## K4NaAgCl6 (space group Cmmm), +1.12% shear strain between [010] and [001]
revPBE+D3(BJ) results
remark: doubtful
hole effective mass (harmonic mean over directions): 1.941 m_e

## TaNbO₅ (space group Pmn2₁, #31)
LDA results
m_e*: 0.48 m_e

## MgZn₅O₆ (space group R3, #146), at 2 GPa
HSE06@PBE results
calculated bandgap energy: 2.92 eV

## quartz-type GeO₂
SCAN results
E_f: -1.78 eV atom⁻¹
experiment: formation enthalpy -131.7 kcal/mol (quartz type)

## SrNbO₂Se (space group P4/mmm, #123)
LDA results
C33: 220.2 GPa
C44: 20.58 GPa
Poisson's ratio (Voigt–Reuss–Hill average): 0.307

## γ-MgH2 (space group Pbcn), -2% biaxial strain in the (001) plane
GGA-PBE results
mean atomic volume: 9.7 Å³/atom
experiment: unstrained MgH2 (P42/mnm): volume 10.27 Å³/atom (diffraction)

## DyBi₂O₄Cl (space group P4/mmm, #123)
GGA-PBEsol results
magnetization M: 0.63 Bohr magnetons per atom

## ReSTe (space group P63mc)
PBE+D3(BJ) results
mean atomic volume: 19.7 Å³/atom
experiment: ReSTe (F-43m): volume 21.19 Å³/atom (diffraction)

## KLiTaNbS₆ (space group R3, #146)
GGA-PBEsol results
mean atomic volume: 20.7 Å³/atom

## Mg₃Zn₃Ga₄N₈ (space group C2, #5), on the lattice of Mg3Zn3Al4N8
GGA-PBE results
m_e*: 0.15 m_e

## rock salt NaCl (space group Fm3̄m, #225), at 3 GPa
r²SCAN results
mean atomic volume: 20.0 Å³/atom
experiment: NaCl (Fm-3m) at ambient pressure: volume 22.43 Å³/atom (298 K, diffraction)

## InHF₂ (space group P4/mmm, #123), +3% biaxial strain in the (001) plane
r²SCAN results
calculated bandgap energy: 1.47 eV